First-principles data

Calculations on Ni3Zn3GaSb in Amm2 with DFT (PBEsol) yield a density of states N(E) averaged over approximately EF ± 0.2 eV of 0.414 states/eV per atom.

Calculations on monoclinic PdNiGeSi in Pm with DFT-LDA yield a density of states N(E) averaged over approximately EF ± 0.2 eV of 0.295 states/eV per atom.

Calculations on tetragonal Nb₂Cr₂CN in P4mm (biaxially strained by -0.75% in the (001) plane) with SCAN yield a density of states N(E) averaged over approximately EF ± 0.2 eV of 0.377 states/eV per atom.

With DFT (PBEsol), we obtain for Mo2NbN3 in P-6 (+0.75% uniaxial strain along [0001]) a density of states N(E) averaged over approximately EF ± 0.2 eV of 0.780 states/eV per atom, a strain energy of 0.744 meV per atom and a uniaxial stress (tension positive) of 3.367 GPa.

Calculations on monoclinic ZrMoSe₂Te₂ in Cm (uniaxially strained by -1% along [001]) with PBE+D3(BJ) yield a density of states N(E) averaged over approximately EF ± 0.2 eV of 0.520 states/eV per atom, a strain energy of 0.710 meV per atom and a uniaxial stress (tension positive) of -0.944 GPa.

With GFN1-xTB (tight binding), we obtain for Ge2Si5C in Pmm2 (+5.4% shear strain between [010] and [001]) a density of states N(E) averaged over approximately EF ± 0.2 eV of 0.042 states/eV per atom, a strain energy of 10.52 meV per atom and a shearing stress of 3.136 GPa.

Calculations on TiVGe2 in Cmmm (on the lattice of TiNbGe2) with DFT (PBEsol) yield a density of states N(E) averaged over approximately EF ± 0.2 eV of 0.765 states/eV per atom and an average Fermi velocity of 2.828 10⁵ m/s.

Calculations on hexagonal MnAs in P6₃/mmc (initially wurtzite) with DFT (PBE) (remark: not the ground state) yield a density of states N(E) averaged over approximately EF ± 0.2 eV of 0.958 states/eV per atom, a spin polarization near EF of -21.01 % and a largest atomic spin magnetic moment of 3.104 μB. Experiment gives it an ordered moment of 3.3 μB (for Mn, 4 K, neutron diffraction).

With LAK, we obtain for tetragonal WReO₆ in P4/mmm (at 3 gigapascals) a density of states N(E) averaged over approximately EF ± 0.2 eV of 0.163 states/eV per atom.

With DFT (PBE), we obtain for Cu in Fm-3m a density of states N(E) averaged over approximately EF ± 0.2 eV of 0.306 states/eV per atom, an average Fermi velocity of 10.87 10⁵ m/s, a G_VRH of 49.46 GPa, a Hill Young's modulus EH of 132.5 GPa, a C11 of 171.9 GPa and a C12 of 120.7 GPa. In experiments on it, the shear modulus is 44.1 GPa (polycrystal, 298 K, annealed), the Young's modulus is 129.8 GPa (298 K, OFHC grade), the C11 is 170 GPa (fcc, single crystal, 298 K) and the C12 is 121 GPa (fcc, single crystal).

Calculations on hexagonal MoPBr in P6̄m2 with WC yield a density of states N(E) averaged over approximately EF ± 0.2 eV of 1.067 states/eV per atom.

With DFT (PBEsol), we obtain for Al in I41/amd a density of states N(E) averaged over approximately EF ± 0.2 eV of 0.494 states/eV per atom and an average Fermi velocity of 13.81 10⁵ m/s.

Calculations on hexagonal ScTaNO in P6̄m2 (lattice fixed to that of ScTaCO) with TPSS yield a density of states N(E) averaged over approximately EF ± 0.2 eV of 0.653 states/eV per atom.

With r2SCAN+rVV10, we obtain for trigonal Cd₃SeTe₂ in P3̄m1 (at 3 gigapascals) (remark: doubtful) a density of states N(E) averaged over approximately EF ± 0.2 eV of 0.236 states/eV per atom.

With r2SCAN meta-GGA, we obtain for orthorhombic Cu₄In₃Sn in Pmm2 (uniaxially strained by +2.4% along [001]) a density of states N(E) averaged over approximately EF ± 0.2 eV of 0.291 states/eV per atom and a uniaxial stress (tension positive) of 2.647 GPa.

With DFT (PBEsol), we obtain for tetragonal RuNi in P4/mmm (lattice fixed to that of RuIr) a density of states N(E) averaged over approximately EF ± 0.2 eV of 1.629 states/eV per atom, an average Fermi velocity of 3.240 10⁵ m/s and a largest atomic spin magnetic moment of 0.000 μB.

Calculations on orthorhombic PdZnAl₆ in Pmmm (uniaxially strained by -3% along [100]) with LDA (VWN) yield a density of states N(E) averaged over approximately EF ± 0.2 eV of 0.327 states/eV per atom.

Calculations on NbMoN2 in P-3m1 with DFT-LDA yield a density of states N(E) averaged over approximately EF ± 0.2 eV of 0.402 states/eV per atom and an average Fermi velocity of 5.982 10⁵ m/s.

Calculations on orthorhombic SnSi₂CGe₂ in Imm2 (shear strain of +3% between the [001] and [100] directions) with DFT (PBEsol) yield a density of states N(E) averaged over approximately EF ± 0.2 eV of 0.231 states/eV per atom, a strain energy of 2.278 meV per atom and a shearing stress of 1.363 GPa.

Calculations on rhombohedral CuAlNCl in R3m with MS2 yield a density of states N(E) averaged over approximately EF ± 0.2 eV of 0.445 states/eV per atom and an average Fermi velocity of 2.477 10⁵ m/s.

With RPBE+D3, we obtain for Au2Ga2SSe3 in P3m1 a density of states N(E) averaged over approximately EF ± 0.2 eV of 0.315 states/eV per atom.

Calculations on cubic Zn₃NCl₃ in Pm3̄m with DFT (PBEsol) (remark: doubtful) yield a density of states N(E) averaged over approximately EF ± 0.2 eV of 0.028 states/eV per atom.

With SCAN, we obtain for rhombohedral LuScTe₂ in R3̄m a density of states N(E) averaged over approximately EF ± 0.2 eV of 0.631 states/eV per atom and an average Fermi velocity of 5.820 10⁵ m/s.

Calculations on Nb2S5 in I4/mmm (at 4 GPa) with DFT-LDA yield a density of states N(E) averaged over approximately EF ± 0.2 eV of 0.408 states/eV per atom.

Calculations on rhombohedral AuPO₂ in R3̄m with PW91 (remark: doubtful) yield a density of states N(E) averaged over approximately EF ± 0.2 eV of 0.089 states/eV per atom.

With DFT (PBE), we obtain for rhombohedral NbTaC in R3m a density of states N(E) averaged over approximately EF ± 0.2 eV of 0.654 states/eV per atom and an average Fermi velocity of 3.742 10⁵ m/s.

With r2SCAN meta-GGA, we obtain for tetragonal SiTi in I4̄m2 a density of states N(E) averaged over approximately EF ± 0.2 eV of 0.355 states/eV per atom and an average Fermi velocity of 4.185 10⁵ m/s.

With DFT-LDA, we obtain for Ir a density of states N(E) averaged over approximately EF ± 0.2 eV of 0.884 states/eV per atom, an average Fermi velocity of 8.158 10⁵ m/s, a G_VRH of 247.8 GPa, a Hill Young's modulus EH of 617.8 GPa, a C11 of 665.4 GPa and a C12 of 276.2 GPa. Experiment gives Ir (Fm-3m) a shear modulus of 210 GPa (fcc), a Young's modulus of 530 GPa, a C11 of 600 GPa (fcc, single crystal, 298 K) and a C12 of 242 GPa (single crystal, 300 K).

With DFT (PBE), we obtain for delta-NbNi₃ (+1.5% (001) biaxial strain, out-of-plane dimension fixed) a density of states N(E) averaged over approximately EF ± 0.2 eV of 0.670 states/eV per atom.

Calculations on monoclinic TiSnWSe₆ in Cm with r2SCAN+rVV10 yield a density of states N(E) averaged over approximately EF ± 0.2 eV of 0.416 states/eV per atom.

With DFT (PBEsol), we obtain for tetragonal ScYN₂ in P4/mmm (lattice fixed to that of ScInN₂) (remark: doubtful) a density of states N(E) averaged over approximately EF ± 0.2 eV of 0.034 states/eV per atom.

With DFT (PBEsol), we obtain for hexagonal VMo₂CrN₄ in P6̄m2 (shear strain of +5.4% between the [112̄0] and [0001] directions) a density of states N(E) averaged over approximately EF ± 0.2 eV of 0.470 states/eV per atom, a strain energy of 21.63 meV per atom and a shearing stress of 14.16 GPa.